First-principles data

Formula; Space group; Case; measured; Functional; Remark; Result
Cd2MgAsClI2; Pm; -; -; r2SCAN meta-GGA; -; total (electronic + ionic) dielectric constant 8.0
InPd3; Pm-3m; uniaxial [110] strain of -1.6%; -; mBEEF; -; V/N 15.7 Å³/atom
InAl2Ga2As5; Imm2; -; -; HSE06 hybrid DFT; -; V/N 23.9 Å³/atom
Hf2Se3S; P-3m1; -; -; r2SCAN+D3(BJ); -; "ρ 7.049 g/cm3; ⟨dNN⟩ 2.616 Å; a-axis length 7.439 Å; c-axis lattice parameter 6.154 Å; average bond length from S to its 3 closest atoms 2.552 Å; average bond length from Se to its 3 closest atoms 2.664 Å"
Sc2AgIn; P4/mmm; at 1 GPa; -; HSE06 hybrid DFT; -; V/N 21.1 Å³/atom
AgRbTe; P4/nmm; -; -; GGA-PBEsol; -; V/N 31.5 Å³/atom
TaVPt6; Cmmm; -; -; PBEsol+SOC; doubtful: it includes the strain energy of another functional's geometry; mixing energy relative to VPt3 and TaPt3 in the I4/mmm structure 5.701 meV/atom
InCo; Pm-3m; -; -; r2SCAN meta-GGA; -; total magnetic moment per atom 0.39 Bohr magnetons per atom
Ca2Ag2SeTeF2; P4mm; -; -; vdW-DF; -; calculated band gap 0.91 eV
Sr2Au3Ge; R-3m; -0.75% biaxial strain in the (0001) plane; -; r2SCAN meta-GGA; -; V/N 22.5 Å³/atom
Al2SrTe2Se2; Pnc2; -; -; GGA-PBEsol; -; enthalpy of formation -1.02 eV per atom
ordered CuS0.5Te0.5; P-4m2; -; -; SCAN; -; V/N 20.2 Å³/atom
Al2Ga3In2As7; R3m; -; -; GGA-PBEsol; -; "lowest ω_opt(Γ) (< 0 if imaginary) 29.78 cm-1; mean phonon thermal conductivity κph at a temperature of 300 K 13.23 W/m-K; in-plane (⊥ c) lattice thermal conductivity at room temperature 15.61 W/m-K; lattice contribution to the c-axis thermal conductivity at room temperature 8.455 W/m-K; direction-averaged lattice contribution to the thermal conductivity at room temperature with every element isotopically pure 13.32 W/m-K"
RhIr2V; P4/mmm; (110) biaxial strain, ε = +1%; -; GGA-PBEsol; -; calculated band gap 0.00 eV
NaLiAu2F8; C2/m; -; -; HSE06 hybrid DFT; doubtful: it includes the strain energy of another functional's geometry; mixing energy relative to LiAuF4 and NaAuF4 in the C2/m structure 5.182 meV/atom
B6Sb5P; P31m; +4.5% shear strain between [11-20] and [0001]; -; GGA-PBEsol; -; lowest ω_opt(Γ) (< 0 if imaginary) 97.39 cm-1
GaCo4Fe3; P4/mmm; -; -; optB86b-vdW+SOC; -; total magnetic moment per atom 1.77 Bohr magnetons per atom
W4Si3Ge; C2/m; on the lattice of Ti4Si3Ge; -; r2SCAN meta-GGA; -; "⟨dNN⟩ 2.531 Å; ⟨d⟩ from the W site to its 12 NNs 2.783 Å"
Ag2Au2La; I4/mmm; -; -; r2SCAN meta-GGA; -; V/N 22.1 Å³/atom
Al5RhZr; P4/mmm; -; -; HSE06 hybrid DFT; -; calculated band gap 0.00 eV
RbC; P-62m; -; -; DD-PBE0; -; calculated band gap 6.48 eV
L12 TiCo3; Pm-3m; -; volume 11.80 Å³/atom (diffraction); SOGGA; -; V/N 11.0 Å³/atom
CuPtSr2; R3m; -; -; optB88-vdW; -; enthalpy of formation -0.55 eV per atom
K3WS4; I-43m; -; -; HSE06 hybrid DFT; -; "DOS near EF (about ±0.4 eV) 0.501 states/eV per atom; C11 41.01 GPa; C12 4.74 GPa; C44 -2.88 GPa"
GaMg3; Pm-3m; -; -; GGA-PBEsol; -; V/N 20.1 Å³/atom
CuAlS2; R-3m; -; CuAlS2 (chalcopyrite): band gap 3.5 eV (approximate); DSH; -; calculated band gap 3.02 eV
MnPt; P4/mmm; uniaxial [001] strain of -1.6%; unstrained MnPt (P4/mmm): ordered moment 4.3 μB (for Mn, atomically ordered); rev-vdW-DF2; doubtful: the run may have ended in a false, metastable or unconverged electronic or spin state; "DOS near EF (about ±0.4 eV) 0.558 states/eV per atom; largest on-site spin moment 3.611 μB"
beryllium arsenide; P63/mmc; -; -; r2SCAN+D4; without LO-TO splitting; highest-frequency Γ mode without LO–TO splitting 656 cm-1
rock-salt GaTe; Fm-3m; -3% uniaxial strain along [111]; -; r2SCAN meta-GGA; -; lowest ω_opt(Γ) (< 0 if imaginary) 71.21 cm-1
MgHgC4N4S4; I-4; on the lattice of CdHgC4N4S4; -; r2SCAN meta-GGA; -; total (electronic + ionic) dielectric constant 5.6
VTaTi2Ge2; P-4m2; -; -; DFT-LDA; -; V/N 15.2 Å³/atom
AlBNP; Pmc21; (001) biaxial strain, ε = +1%; -; PET-OMat-S (machine-learned potential); -; V/N 11.9 Å³/atom